{"formula": "corundum-type In₂O₃", "case": "-1.5% biaxial strain in the (0001) plane", "xc": "PBE0@PBE", "theoretical minimum direct band gap [eV]": 3.449, "observed": "unstrained In2O3 (cubic, Ia-3): band gap 2.8 eV"}
{"formula": "t-ZrO₂", "case": "at 6 GPa", "xc": "hybrid DFT (HSE06)", "theoretical minimum direct band gap [eV]": 5.851, "observed": "ZrO2 (tetragonal, P42/nmc): smallest direct gap 5.87 eV (film, nanostructure, 5 nm layers in Al2O3 nanolaminate, Al2O3 absorption subtracted, optical transmission and reflection)"}
{"formula": "GeSiO₄", "sg": "No. 65", "case": "at 6 GPa", "xc": "HSE06@PBE", "theoretical minimum direct band gap [eV]": 5.486}
{"formula": "SnZrPb₂O₆", "sg": "No. 225", "xc": "HSE06@PBE", "theoretical minimum direct band gap [eV]": 3.674}
{"formula": "TiZrO₄", "sg": "No. 31", "case": "+3% uniaxial strain along [100]", "xc": "DFT (r2SCAN)", "theoretical minimum direct band gap [eV]": 3.694, "observed": "unstrained TiZrO4 (alloy, Pbcn): band gap 3.65 eV (diffuse reflectance at room temperature)"}
{"formula": "Sn₃S₂Se₄", "sg": "No. 146", "xc": "GLLB-SC", "theoretical minimum direct band gap [eV]": 1.562}
{"formula": "YLaMgO₄", "sg": "No. 107", "case": "at 6 GPa", "xc": "GW (G₀W₀@PBE)", "theoretical minimum direct band gap [eV]": 4.375}
{"formula": "CuCsCl₃", "sg": "No. 20", "xc": "DFT-PBEsol", "theoretical minimum direct band gap [eV]": 0.445, "observed": "CuCsCl3 (hexagonal, P6122): optical gap 2.2 eV (film, 298 K, direct, UV-Vis Tauc plot)"}
{"formula": "layered hexagonal AlN", "sg": "No. 194", "xc": "DFT-PBEsol", "theoretical minimum direct band gap [eV]": 3.357, "observed": "AlN (F-43m): smallest direct gap 5.93 eV (film, spectroscopic ellipsometry)"}
{"formula": "GeSi3O8", "sg": "C2", "case": "+1.6% biaxial strain in the (001) plane, other dimensions held", "xc": "DFT (r2SCAN)", "theoretical minimum direct band gap [eV]": 5.489}
{"formula": "Zr₃Si₃N₈", "sg": "No. 5", "xc": "DFT-PBE", "theoretical minimum direct band gap [eV]": 1.558}
{"formula": "ferroelectric NbLiO₃", "case": "-0.75% biaxial strain in the (0001) plane", "xc": "DFT-PBE", "theoretical minimum direct band gap [eV]": 3.592, "observed": "unstrained NbLiO3 (R3c): smallest direct gap 4.12 eV (optical absorption)"}
{"formula": "GeSnO₄", "sg": "No. 115", "xc": "PBE+SOC", "theoretical minimum direct band gap [eV]": 0.589}
{"formula": "LuRbSe₂", "sg": "No. 166", "case": "+3% uniaxial strain along [0001], other dimensions held", "xc": "hybrid DFT (HSE06)", "remark": "doubtful", "theoretical minimum direct band gap [eV]": 2.279}
{"formula": "LiCuO2", "sg": "C2/m", "case": "at 2.5 GPa", "xc": "optB88-vdW", "remark": "doubtful: the gap is so narrow that the bands may be crossed or inverted", "theoretical minimum direct band gap [eV]": 0.562}
{"formula": "GaAlSb2", "sg": "P3m1", "xc": "PBE0", "theoretical minimum direct band gap [eV]": 1.460}
{"formula": "Bi₂Te₃", "case": "2D sheet", "xc": "hybrid DFT (HSE06)", "theoretical minimum direct band gap [eV]": 1.651}
{"formula": "HgCd₃O₄", "sg": "No. 12", "xc": "DFT (r2SCAN)", "theoretical minimum direct band gap [eV]": 0.773}
{"formula": "cubic TiSrO₃", "sg": "No. 221", "xc": "TPSS", "theoretical minimum direct band gap [eV]": 2.470, "observed": "smallest direct gap 3.75 eV (perovskite, ellipsometry)"}
{"formula": "GaCu₂InO₄", "sg": "No. 164", "xc": "GW (G₀W₀@PBE)", "theoretical minimum direct band gap [eV]": 2.241}
{"formula": "MnCsSb", "sg": "No. 129", "xc": "hybrid DFT (HSE06)", "theoretical minimum direct band gap [eV]": 1.493, "maximum local spin moment [Bohr magnetons]": 4.301, "observed": "ordered moment 4.31 μB (for Mn, at 10 K, by neutron diffraction)"}
{"formula": "h-BN", "sg": "No. 194", "case": "+1.5% uniaxial strain along [0001]", "xc": "HSE06@PBE", "theoretical minimum direct band gap [eV]": 4.905, "observed": "BN (hexagonal (h-BN), P63/mmc): smallest direct gap 6.4 eV (film, 300 K, photocurrent spectroscopy)"}
{"formula": "wurtzite AlSb", "sg": "P63mc", "case": "-1.5% biaxial strain in the (0001) plane", "xc": "PBE0", "theoretical minimum direct band gap [eV]": 2.496, "observed": "AlSb (F-43m): smallest direct gap 2.22 eV (single crystal, 300 K, p-type, electroreflectance)"}
{"formula": "SnSi₂O₆", "sg": "No. 21", "xc": "revPBE", "theoretical minimum direct band gap [eV]": 3.095}
{"formula": "TiO₂", "sg": "No. 14", "case": "on the lattice of HfO2", "xc": "DFT-PBEsol", "remark": "doubtful: a control may not isolate what it is meant to, or may not be quite as described", "theoretical minimum direct band gap [eV]": 2.666, "observed": "unstrained TiO2 (anatase, I41/amd): smallest direct gap 3.98 eV (experiment quoted from earlier work)"}
{"formula": "zinc-blende BP", "sg": "F-43m", "xc": "PBE+D3", "theoretical minimum direct band gap [eV]": 3.450, "observed": "BP (F-43m): smallest direct gap 4.25 eV (film, photo- and electroreflectance)"}
{"formula": "HfSi₂N₄", "sg": "No. 6", "xc": "HSE06@PBE", "theoretical minimum direct band gap [eV]": 3.794}
{"formula": "In₄ZnMgO₈", "sg": "No. 216", "xc": "DFT (LDA)", "theoretical minimum direct band gap [eV]": 1.444}
{"formula": "Zn3S2Se", "sg": "P3m1", "case": "+2.4% biaxial strain in the (11-20) plane, other dimensions held", "xc": "GW (G₀W₀@PBEsol)", "theoretical minimum direct band gap [eV]": 1.962}
{"formula": "SnGeSeTe", "sg": "No. 6", "xc": "DFT (r2SCAN)", "theoretical minimum direct band gap [eV]": 0.857}
{"formula": "α-MgCl₂", "sg": "No. 166", "case": "-1.2% biaxial strain in the (0001) plane", "xc": "GW (G₀W₀@PBE)", "theoretical minimum direct band gap [eV]": 8.314, "observed": "unstrained MgCl2 (R-3m): band gap 9.2 eV"}
{"formula": "CuAu-I-type Ga₂AsSb", "xc": "hybrid DFT (HSE06)", "theoretical minimum direct band gap [eV]": 0.246, "observed": "GaAs0.5Sb0.5 (alloy, F-43m): band gap 0.81 eV"}